First-principles data

We ran BEEF-vdW on monoclinic Hg3 S1 Se2 (space group Cc) and found that its volume per atom is 30.5 Å³ per atom. We ran DFT-r2SCAN on monoclinic Ga2 Pd1 Rh3 (space group P2/m) (remark: without LO-TO splitting) and found that its highest optical phonon frequency at Γ is 261 1/cm. When rhombohedral As1 Cl1 Sr2 (space group R-3m) is calculated with DFT-r2SCAN, the calculated energy gap is 1.67 eV. We ran PET-MAD-S 1.6 (machine-learned potential) on trigonal As1 Au2 Ca2 P1 (space group P3m1) (shear strain of +3.6% between the [0001] and [11-20] directions) (remark: doubtful) and found that its elastic strain energy is 2.236 meV per atom and its shearing stress (τ) is 0.930 GPa. When orthorhombic C3 Ti1 Zr2 (space group Immm) is calculated with DFT-PBEsol, the intrinsic resistivity at 300 K is 19.4 μΩ cm. We ran DFT-r2SCAN on rhombohedral B2 Cd1 O6 Si1 (space group R-3) (constrained to the CdB2GeO6 lattice) and found that its average nearest-neighbor distance ⟨dNN⟩ is 1.531 angstrom and its mean distance d_avg of the 6 nearest atoms from the Si site is 1.814 angstrom. We ran DFT-PBEsol on hexagonal Cu1 Ni2 Ru1 (space group P-6m2) (uniaxial strain ε = -1.5% along [1-100]) and found that its density of states within about 0.2 eV of the Fermi energy is 1.091 states/eV per atom, its ⟨vF⟩ is 3.155 10⁵ m/s, its direction-averaged Drude plasma frequency is 6.053 eV, its ⟨ρλ⟩ (orientational average) is 6.287 10⁻¹⁶ Ω m², its elastic strain energy is 2.068 meV per atom and its uniaxial stress σ (positive in tension) is -3.991 GPa. We ran DFT-PBEsol on InGa5P6 (space group P31m) and found that its transverse wave speed cT in a polycrystalline solid is 3.334 km s⁻¹ and its Debye temperature (elastic) is 400.3 K. When trigonal Bi1 Cl6 Hg1 Rb1 (space group P312) is calculated with DFT-r2SCAN, the ΔEf is -1.30 eV per atom. When tetragonal As1 Mn3 Ni1 (space group P-4m2) is calculated with DFT-r2SCAN, the ΔEf is 0.20 eV per atom. We ran PBE0 on trigonal Cd3 S3 Te1 Zn1 (space group P3m1) (+3% (0001) biaxial strain) and found that its calculated energy gap is 1.42 eV. We ran DFT-PBEsol on Sc5AlN6 (space group P2/m) and found that its GH is 160.3 GPa, its VRH-averaged elastic modulus E is 385.8 GPa, its νH is 0.204, its longitudinal sound speed in the polycrystalline material is 9.960 km s⁻¹, its transverse wave speed cT in a polycrystalline solid is 6.077 km s⁻¹ and its Debye temperature (elastic) is 906.6 K. When rhombohedral F6 Mn1 Tl1 (space group R-3) is calculated with DFT-PBEsol (remark: doubtful: two programs disagree under PBEsol), the maximum site-projected spin moment is 2.544 μB. Experiment gives GaTaO4 (P2/c) a band gap of 4.61 eV (powder, diffuse reflectance). When cubic gallium tantalate (GaTaO4) (space group F-43m) is calculated with r2SCANh+SOC, the calculated energy gap is 6.26 eV. We ran PET-OMat-S (machine-learned potential) on GeSi2 (space group P3m1) and found that its volume per atom is 21.4 Å³ per atom. When monoclinic Cd3 Mg1 Se1 Te3 (space group Cm) is calculated with AM05, the harmonic mean of the directional hole effective masses is 0.271 m0. We ran MS1 on trigonal potassium sodium hexafluorosilicate (KNaSiF6) (space group P312) and found that its calculated direct band gap is 7.726 eV. When β-cristobalite SiO2 (space group I-42d) (+1.6% biaxial strain in the (001) plane) is calculated with DFT-HSE06, the relative change in the (001) interplanar spacing is -0.658 %. We ran MS2 on tetragonal Au1 Cu1 In2 Te4 (space group I-4) (remark: doubtful: it includes the strain energy of another functional's geometry) and found that its E_mix (ref. AuInTe2 and CuInTe2, both I-42d) is 0.716 meV per atom. We ran DFT-HSE06 on monoclinic C1 O1 Ti4 (space group P2/m) and found that its volume per atom is 12.4 Å³ per atom. We ran HSE06+D3(BJ) on rhombohedral Bi3 Sb1 Se2 Te4 (space group R3m) (uniaxial [1-100] strain of +1.5%, laterally clamped) and found that its calculated direct band gap is 0.633 eV, its elastic strain energy is 1.880 meV per atom and its uniaxial stress σ (positive in tension) is 1.308 GPa. We ran DFT-PBEsol on monoclinic Ag1 Ca1 S3 Y1 (space group C2/m) and found that its ΔEf is -1.64 eV per atom. As measured, unstrained AgAlO2 (P63/mmc) has a volume of 11.09 Å³/atom (diffraction). When hexagonal silver aluminum oxide (AgAlO2) (space group P63/mmc) (+2% (0001) biaxial strain) is calculated with PET-OMAD-S (machine-learned potential), the volume per atom is 11.3 Å³ per atom. We ran DFT (LDA) on orthorhombic Al1 Mo3 Nb3 Ni1 (space group Pmm2) and found that its density of states within about 0.2 eV of the Fermi energy is 1.198 states/eV per atom. When Na3As-type K3As (space group P63/mmc) is calculated with DFT-HSE06, the calculated energy gap is 0.68 eV. When rhombohedral Al2 As1 P1 (space group R-3m) (+1.6% (0001) biaxial strain) is calculated with revTPSS, the density of states within about 0.2 eV of the Fermi energy is 0.324 states/eV per atom, the elastic strain energy is 3.808 meV per atom and the mean in-plane normal stress in the tension-positive convention is 2.237 GPa. When trigonal N1 O1 P1 (space group P32) is calculated with DFT-PBEsol (remark: without LO-TO splitting), the highest optical phonon frequency at Γ is 1308 1/cm. When rhombohedral Br2 Pb2 Te1 (space group R-3m) is calculated with r2SCAN+rVV10, the electron effective mass m* is 0.24 m0. When CsNaZn2P2 (space group P-3m1) is calculated with HSEsol, the calculated energy gap is 1.25 eV. We ran RPA@PBEsol on hexagonal cobalt monosilicide (CoSi) (space group P63/mmc) (remark: doubtful: it includes the strain energy of another functional's geometry) and found that its structural energy difference relative to the P213 form is 272.4 meV per atom. We ran DFT-r2SCAN on La4SnGe3 (space group Cm) (-1% biaxial strain in the (010) plane) and found that its density of states within about 0.2 eV of the Fermi energy is 0.795 states/eV per atom, its elastic strain energy is 2.698 meV per atom and its mean in-plane normal stress in the tension-positive convention is -1.435 GPa. We ran DFT-HSE06 on tetragonal Al4 Mo1 (space group I4/m) and found that its density of states within about 0.2 eV of the Fermi energy is 0.375 states/eV per atom.